DFT results

compound; space group; system; functional; result; experiment
trigonal platinum lead bismuth oxide PtPbBiO6; P312; -; DFT-r2SCAN; lowest optical phonon at the zone centre (negative if imaginary) 71.55 cm⁻¹; -
orthorhombic WMoPt2 intermetallic; Pmmm; -; PET-OMat-S (machine-learned potential); lowest optical phonon at the zone centre (negative if imaginary) 95.54 cm⁻¹; -
Ti2V3C4; C2/m; at 4 GPa; DFT-r2SCAN; lowest optical phonon at the zone centre (negative if imaginary) 223.8 cm⁻¹; -
monoclinic lithium yttrium iodide LiYI4; C2/m; -; rVV10; lowest optical phonon at the zone centre (negative if imaginary) 44.15 cm⁻¹; -
tetragonal tantalum titanium nitride TaTiN; P4/nmm; -; MACE-MPA-0 (machine-learned potential); lowest optical phonon at the zone centre (negative if imaginary) 64.55 cm⁻¹; -
Ga4P3Sb; R3m; -; DFT-r2SCAN; "lowest optical phonon at the zone centre (negative if imaginary) 48.32 cm⁻¹; mean lattice thermal conductivity at 300 K 25.11 W/(m K); lattice thermal conductivity across the c axis at 300 K 29.82 W/(m K); mean lattice thermal conductivity at 300 K with a single isotope of each element 26.05 W/(m K)"; -
antifluorite dilithium oxide; -; -; r2SCAN+D4; "lowest optical phonon at the zone centre (negative if imaginary) 466.0 cm⁻¹; mean electronic relative permittivity 2.734; long-wavelength refractive index (mean over directions) 1.654; birefringence (extraordinary less ordinary index) 0.000"; electronic permittivity = 2.68 (infrared reflectivity), refractive index = 1.644 (at 589.3 nm, 293 K)
cubic Pb2CdTeO6; Fm-3m; -; MACE-MPA-0 (machine-learned potential); lowest optical phonon at the zone centre (negative if imaginary) -189.4 cm⁻¹; -